With r²SCAN, we obtain for K3Ba70(BO3)24P23 (space group P-3m1) a formation energy of -2.46 eV per atom. Calculations on HgInGaSe2S2 (space group C2, monoclinic) (start: r²SCAN) with G₀W₀@r2SCAN yield a least direct gap by G0W0 from r2SCAN of 2.12 eV and an excess of the least direct gap over the band gap by G0W0 from r2SCAN of 0.00 eV. Calculations on KNaBa4Ir2O12 (space group P-1, triclinic) with r²SCAN yield a formation energy of -1.93 eV per atom. With r2SCAN+rVV10, we obtain for LiGe10MoTe8Se4 (space group P3m1, trigonal) a shear modulus of 26 GPa and a Young's modulus of 62 GPa. Calculations on AgCuCdGaS4 (space group I-4, tetragonal) with r²SCAN (remark: the magnetic order is undecided) yield a magnetic moment of 0.09 μB per atom. Calculations on SnB2O4 (space group Pbcn, orthorhombic) with r²SCAN yield a bulk modulus of 52 GPa. With r²SCAN, we obtain for the CdZnP4 (001) surface (space group P4_1, tetragonal) a surface energy of 0.55 J/m². With r²SCAN, we obtain for Ti2Ag2Al (space group I4/mmm) a volume of 16.7 Å³ per atom. Calculations on the (111) surface of Cu2HgSnSe2S2 (space group C2) with r²SCAN yield a surface energy of 0.40 J/m². Calculations on Sr2PtBi (space group Fm-3m, cubic) with r2SCAN+rVV10 yield a volume of 28.9 Å³ per atom. Calculations on alpha-ZrSi (space group Pnma, orthorhombic) with GGA-PBEsol yield a density of 5.73 g/cm³ and a states at Fermi level of 0.25 per eV per atom. Measurements on ZrSi (Pnma) find a density of 5.65 g/cm³ (FeB type, x-ray). Calculations on BaPtZn (space group P6_3/mmc, hexagonal) with r²SCAN yield a bulk modulus of 58 GPa. With r²SCAN, we obtain for Al2TiO5 (space group Pbam) a magnetic moment of 0.00 μB per atom. With r²SCAN, we obtain for the Ti4Ge3Sb5 (100) surface (space group P-42m, tetragonal) a surface energy of 0.98 J/m². Calculations on Sr4Sm4Ga3AlO16 (space group P-1, triclinic) with rev-vdW-DF2 (remark: 4f moments left out) yield a magnetic moment of 0.00 μB per atom. With HSE, we obtain for AgGa5Se8 (space group P1, triclinic) a computed band gap of 2.02 eV. Calculations on 1T-MnSe2 (space group P-3m1, trigonal) with r²SCAN yield a bulk modulus of 23 GPa. When MnSe2 (Pa-3) is measured, the bulk modulus is 56.1 GPa (powder, synchrotron X-ray diffraction in a diamond-anvil cell). With r2SCAN+rVV10, we obtain for Sc2BiO (space group P4/nmm, tetragonal) a share of the equilibrium shape on {001} of 31 %. Calculations on LiSn2As3 (space group Cmc2_1, orthorhombic) with r²SCAN yield a formation energy of -0.16 eV per atom. With r2SCAN+rVV10, we obtain for ZnGa2SnAs4 (space group I-4, tetragonal) a shear modulus of 41 GPa and a Young's modulus of 104 GPa. With r²SCAN, we obtain for Fe3Co2B3 (space group I-42m, tetragonal) a volume of 8.8 Å³ per atom. With DD-r2SCANH with spin-orbit coupling, we obtain for lead-zinc melilite (Pb2ZnSi2O7) an excess of the least direct gap over the band gap by DD-r2SCANH of 0.00 eV. Calculations on the Ti4Ta7WRe3Al (111) surface (space group Fm-3m, cubic) with GGA-PBEsol yield a surface energy of 2.81 J/m². With r²SCAN, we obtain for pyrite-type PdAs2 a magnetic moment of 0.00 μB per atom. Calculations on Na2SbAsTe4 (space group P2/m, monoclinic) with r2SCAN+rVV10 yield a computed band gap of 0.65 eV. With a learned potential, on a structure that the potential relaxed and DFT didn't, we obtain for BaLaZr3Ru2SnS (space group P4/nmm, tetragonal) a volume by a learned potential, on a structure that it relaxed and DFT didn't of 24.44 Å³ per atom, a formation energy by a learned potential, on a structure that it relaxed and DFT didn't of -1.043 eV per atom and an energy above rivals by a learned potential, on a structure that it relaxed and DFT didn't of 48 meV per atom. With r2SCAN+rVV10, we obtain for Pa2GeO6 (space group P2_1/m, monoclinic) a computed least direct gap of 1.18 eV. With HSE, we obtain for CuSbS3 (space group R-3, rhombohedral) a computed least direct gap of 0.93 eV. With r²SCAN, we obtain for the (101) surface of NdBO3 (space group Pnma) (against: SiC) (remark: 4f levels left out) a semilocal ionisation energy of 5.98 eV and a semilocal electron affinity of 0.72 eV. Calculations on the K2HgTe (331) surface (space group Fm-3m, cubic) with r2SCAN+rVV10 yield a surface energy of 0.33 J/m². Calculations on Cs2Rb6H3O (space group R-3m, rhombohedral) with r2SCAN+rVV10 yield a largest atomic moment of 0.02 μB, a magnetisation of 0.02 T and a size of the spin polarisation at Fermi level of 6 %. Calculations on La3MgAlS7 (space group P6_3, hexagonal) with r2SCAN+rVV10 yield a volume of 22.8 Å³ per atom.